DFT results

Q: What does HSE give for cubic Mg3ZnSe4 (P-43m)?
A: The calculated smallest direct gap is 3.20 eV.

In experiments on CuScO2 (R-3m), the optical gap is 3.88 eV (3-layer polytype, powder, UV-vis absorption spectra).
Task: estimate the r2SCAN+U result for delafossite CuScO2 (R-3m).
Answer: calculated smallest direct gap 3.01 eV